| Compound | Symmetry | Case | Method | Result | experimental value |
|---|---|---|---|---|---|
| Ni2MoWGe4Si4 | C222, #21 | - | PET-OMat-S (machine-learned potential) | energy of formation 0.11 eV per atom | - |
| ordered Sc0.5Al0.5N | R3m, #160 | - | PET-MAD-S 1.6 (machine-learned potential) | mean lattice thermal conductivity at 300 K 75.30 W/(m K); lattice thermal conductivity across the c axis at 300 K 87.03 W/(m K); lattice thermal conductivity along the c axis at 300 K 51.84 W/(m K); mean lattice thermal conductivity at 300 K with a single isotope of each element 75.35 W/(m K) | - |
| Ga3InAs2Sb2 | Pmm2, #25 | - | LDA+SOC | volume 26.1 Å³ per atom | - |
| ZrCuAl | P-6m2, #187 | - | rev-vdW-DF2 | energy of formation -0.40 eV per atom | - |
| Heusler Ni2CuSb | - | - | PBEsol | lowest optical phonon at the zone centre (negative if imaginary) 155.3 cm⁻¹ | - |
| W3MoS3Se5 | P3m1, #156 | - | OFR2 | theoretical smallest direct gap 1.002 eV | - |
| CaVZnF6 | P312 | +2.4% biaxial strain in the (0001) plane | MACE-MPA-0 (machine-learned potential) | energy relative to the unstrained cell 4.605 meV/atom; mean in-plane stress, positive in tension 2.317 GPa | - |
| WCo3 | I4/mmm, #139 | - | PBEsol | volume 11.3 Å³ per atom | WCo3 (P63/mmc): volume 11.69 Å³/atom (diffraction) |
| Sr3Ti2SnO9 | P-3m1, #164 | -2.4% axial strain in the [11-20] direction | r2SCAN+rVV10 | volume 12.2 Å³ per atom | - |
| CdB2PbO6 | R-3, #148 | - | GAM | hole mass (harmonic mean over directions) 1.677 m_e | - |
| Cu2CdGeSTe3 | Cm, #8 | - | HISS | mean electron mass 0.25 electron masses | - |
| TlMgInI2Br4 | C2 | - | PBEsol | theoretical smallest direct gap 2.060 eV | - |
| HfZrAg | I4mm, #107 | - | PBEsol | elastic constant C13 104.7 GPa; elastic constant C33 151.8 GPa; elastic constant C44 74.15 GPa; Drude plasma energy (mean over directions) 3.837 eV; Drude plasma energy (in the basal plane) 3.634 eV; Drude plasma energy (along c) 4.213 eV | - |
| Pd3RhCo6 | Amm2, #38 | - | BEEF-vdW | density of states within about 0.4 eV of the Fermi level 1.145 states/eV per atom; spin polarisation near the Fermi level -57.19 %; largest spin moment on one atom 1.845 μB | - |
| TiWRu2 | Cmcm | - | HISS | theoretical band gap 0.00 eV | - |
| Cd2Be2S3Se | R3m | -1% uniaxial strain along [1-100] | PBEsol | lowest optical phonon at the zone centre (negative if imaginary) 32.60 cm⁻¹; mean electronic relative permittivity 6.161; long-wavelength refractive index (mean over directions) 2.482 | - |
| Ti2MoZr6N3 | C2/m, #12 | - | r2SCAN | volume 16.9 Å³ per atom | - |
| Mg2SiO4 | P-3m1, #164 | (0001) biaxial strain, ε = +2% | PBEsol | volume 10.8 Å³ per atom | unstrained Mg2SiO4 (Pnma): volume 10.37 Å³/atom (295 K, diffraction) |
| In2ZrF6 | P-3m1, #164 | - | HSE06+BSE | binding energy of the lowest direct exciton 0.772 eV; energy of the lowest bright exciton 3.579 eV; refractive index at 589 nm with excitons 2.224 | - |
| TiZr2MoN4 | P3m1, #156 | at the lattice parameters of TiNb2MoN4 | BLYP | density of states within about 0.2 eV of the Fermi level 0.693 states/eV per atom; largest spin moment on one atom 0.001 μB | - |
| LiAg3I4 | I-42m | +2% biaxial strain in the (001) plane | r2SCAN | strain normal to the (001) plane -3.268 % | - |
| FeNbF6 | Fm-3m, #225 | (001) biaxial strain, ε = +0.5% | LDA | density of states within about 0.2 eV of the Fermi level 0.554 states/eV per atom; spin polarisation near the Fermi level -99.99 %; largest spin moment on one atom 3.532 μB; energy relative to the unstrained cell 0.635 meV/atom; mean in-plane stress, positive in tension 1.234 GPa | - |
| MnP-type PtGe | - | (100) biaxial strain, ε = +0.75% | SevenNet-0 (machine-learned potential) | lowest optical phonon at the zone centre (negative if imaginary) 13.07 cm⁻¹ | - |
| Sc2VC2 | C2/c | - | HSE06 | theoretical band gap 0.00 eV | - |
| LuNbO4 | P2/c, #13 | - | r2SCAN | theoretical band gap 3.84 eV | - |
| Hf2WGa3 | R-3m | - | HSE06 | density of states within about 0.2 eV of the Fermi level 0.405 states/eV per atom; shear modulus (Hill average) 95.04 GPa; Young's modulus (Hill average) 237.4 GPa; elastic constant C11 262.6 GPa; elastic constant C12 92.86 GPa; elastic constant C13 106.5 GPa | - |
| NaICl2 | P63/mmc | - | r2SCAN+SOC | volume 32.1 Å³ per atom | - |
| Cu3VS2Te2 | Cmm2, #35 | - | PBEsol | transverse speed of sound in a polycrystal 2.149 km/s; elastic Debye temperature 255.7 K | - |
| zinc-blende InP | F-43m | - | LDA | volume 24.9 Å³ per atom | volume 25.27 Å³/atom (diffraction) |
| CdZnSSe | P3m1 | - | r2SCAN | volume 24.0 Å³ per atom | - |
| MgMoNi2C | P4/mmm, #123 | - | PBEsol+DMFT | theoretical band gap 0.00 eV | - |
| In2Se2S | Cm, #8 | - | r2SCAN+rVV10 | energy of formation -0.72 eV per atom | - |